compound & symmetry & system & method & remark & result & observed \\
\hline
orthorhombic silver aluminate & - & - & vdW-DF-C09 & - & hole mass (harmonic mean over directions) 2.277 m_e & - \\
tetragonal Au8Rh & I4/mmm & +3% uniaxial strain along [001], other dimensions held & DFT-PBEsol & - & calculated band gap 0.00 eV & - \\
monoclinic Fe2NiSe4 & C2/m & -2.25% biaxial strain in the (001) plane, other dimensions held & DFT (r2SCAN) & - & density of states within about 0.2 eV of the Fermi level 0.501 states/eV per atom; spin polarisation near the Fermi level 9.68 %; largest spin moment on one atom 2.763 μB; energy relative to the unstrained cell 7.193 meV/atom; mean in-plane stress, positive in tension -3.213 GPa & - \\
hexagonal AsGa2Sb & P-6m2 & - & DFT (r2SCAN) & - & formation energy 0.03 eV/atom & - \\
rhombohedral AsK2PPb2 & R3m & - & SevenNet-l3i5 (machine-learned potential) & - & shear modulus (Hill average) 7.17 GPa; Young's modulus (Hill average) 19.10 GPa; elastic constant C11 38.77 GPa; elastic constant C12 16.09 GPa; elastic constant C13 10.40 GPa; elastic constant C33 24.84 GPa & - \\
Cs2TcF6 & P-3m1 & +2.25% shear strain between [1-100] and [0001] & r2SCAN-L & doubtful: the average over energy may be far from the value at the Fermi level itself, and can even change the other way & density of states within about 0.2 eV of the Fermi level 1.829 states/eV per atom & - \\
tetragonal Al5Co2Ta & I4/mmm & at 6 GPa & PET-OMat-S (machine-learned potential) & - & volume 13.3 Å³/atom & - \\
monoclinic Cd2Cs2Cu2SSe3 & Cm & +2.25% uniaxial strain along [100], other dimensions held & M06-SX & - & calculated band gap 3.01 eV & - \\
alpha-NiMoO4 & C2/m & +2.4% biaxial strain in the (001) plane & SOGGA & - & net magnetic moment 0.33 μB/atom & - \\
monoclinic C4OS5 & Pc & at 2 GPa & r2SCAN+D3(BJ)-ATM+SOC & - & volume 16.2 Å³/atom & C4OS5 (Pc) at ambient pressure: volume = 18.66 Å³/atom (294 K, diffraction) \\
Zr3Fe2Cu & Cmmm & -1% biaxial strain in the (001) plane & DFT (r2SCAN) & - & volume 16.0 Å³/atom & - \\
tetragonal CdFePt2 & P4/mmm & - & PBEsol+SOC & - & density of states within about 0.2 eV of the Fermi level 0.617 states/eV per atom; largest spin moment on one atom 2.955 μB; largest orbital moment on one atom, in size 0.063 μB & - \\
Nb2CSe2 & R-3m & started as R-3m & vdW-DF3-opt2 & - & density of states within about 0.2 eV of the Fermi level 0.226 states/eV per atom; energy relative to the P-3m1 structure 3.30 meV/atom & - \\
monoclinic Cl4In2Sn & C2/m & - & DD-RSH-CAM & - & calculated band gap 3.33 eV & - \\
layered hexagonal MgMoN2 & - & - & GLLB-SC & - & mean electron effective mass 0.58 m_e & - \\
PbGeSeO6 & P312 & +0.75% uniaxial strain along [0001] & hybrid DFT (HSE06) & - & calculated smallest direct gap 3.834 eV; energy relative to the unstrained cell 0.210 meV/atom; uniaxial stress, positive in tension 1.007 GPa & - \\
trigonal BiBr6CsGe & P312 & - & vdW-DF-C09 & doubtful: it relaxed to a cell whose proportions differ from the given one's by over 8% & volume 38.8 Å³/atom & - \\
rhombohedral C3NbTa2V & R3m & - & optB88-vdW & doubtful: it includes the strain energy of another functional's geometry & formation energy -0.61 eV/atom & - \\
tetragonal BaCo4P8Sr & P4/mmm & +3% biaxial strain in the (001) plane, other dimensions held & TM & - & reflectance at 589 nm 45.29 %; refractive index at 589 nm 3.093; extinction coefficient at 589 nm 2.421; refractive index at 193 nm 1.965; extinction coefficient at 193 nm 1.960 & - \\
monoclinic Bi2S3Sb2Te3 & Pm & - & PET-MAD-S 1.6+D3(BJ) (machine-learned potential) & - & formation energy -0.28 eV/atom & - \\
rhombohedral CLiNO & R3m & - & evGW@r2SCAN & - & calculated smallest direct gap 9.083 eV & - \\
monoclinic C4Hf2NbSc & P2/m & - & DFT (r2SCAN) & - & density 9.315 g/cm³; mean distance to the nearest neighbour 2.277 Å; lattice constant a 5.606 Å; lattice constant b 3.248 Å; lattice constant c 5.629 Å; β of the conventional cell 109.2 ° & - \\
trigonal silicon carbide (SiC) & P3m1 & - & DFT-PBEsol & - & mean electron effective mass 0.34 m_e & SiC (α, wurtzite, P63mc): electron mass = 0.6 m_e \\
monoclinic Co2Mg2Si3 & C2/m & - & mBEEF & - & density of states within about 0.2 eV of the Fermi level 0.294 states/eV per atom & - \\
cubic Ni2Se4Si & Fd-3m & - & DFT (LDA) & - & volume 18.2 Å³/atom & - \\
rhombohedral Pb3Si13 & R3m & - & PET-OMat-S (machine-learned potential) & without LO-TO splitting & highest zone-center phonon frequency 466 cm-1 & - \\
tetragonal B2InN4Sc & I-42m & on the lattice of InGaB2N4 & DFT (r2SCAN) & - & calculated band gap 2.35 eV & - \\
Zr5Ge3 & P63/mcm & at 12 GPa & DFT (r2SCAN) & - & density of states within about 0.4 eV of the Fermi level 0.446 states/eV per atom & - \\
cubic Co3Zr & Pm-3m & - & SevenNet-l3i5 (machine-learned potential) & without LO-TO splitting & highest zone-center phonon frequency 235 cm-1 & - \\
PbRhF6 & R-3 & - & DFT-PBEsol & - & density of states within about 0.2 eV of the Fermi level 0.825 states/eV per atom; spin polarisation near the Fermi level -82.72 %; largest spin moment on one atom 0.629 μB & - \\
orthorhombic Cd3Hg2S5 & Imm2 & +0.75% biaxial strain in the (001) plane & DFT-PBEsol & doubtful: the gap is so narrow that the bands may be inverted & hole mass (harmonic mean over directions) 0.123 m_e & - \\
orthorhombic NbO8SbSc2 & Cmmm & on the lattice of Sc2BiSbO8 & DD-r2SCANH & - & calculated smallest direct gap 3.368 eV & - \\